First-principles data

When ThN2 (thorium dinitride) in C2/c, no. 15 is calculated with DFT (r2SCAN), the cell volume per atom is 14.3 Å3/atom.
We ran DFT (r2SCAN) on SrLa2Al3O9 in P-3m1, no. 164 and found that its cell volume per atom is 10.9 Å3/atom.
We ran hybrid DFT (HSE06) on HgZn2O3 in Fdd2, no. 43 and found that its cell volume per atom is 13.5 Å3/atom.
When Na2(NO2)(NO3) in C2 (no spin) is calculated with DFT (r2SCAN), the cell volume per atom is 12.4 Å3/atom.
We ran DFT (r2SCAN) on AgMg2ScS4 in Cmmm, no. 65 and found that its cell volume per atom is 18.6 Å3/atom.
We ran DFT (r2SCAN) on Ba3Ca3IrGa2 in P-62m, no. 189 and found that its cell volume per atom is 34.0 Å3/atom.
When orthorhombic arsenic pentoxide is calculated with DFT (r2SCAN), the cell volume per atom is 12.2 Å3/atom. Experiment gives it a volume of 12.07 Å³/atom (diffraction).
When Cr6Sb8O25 in P-1 is calculated with r2SCAN+U, the cell volume per atom is 12.3 Å3/atom.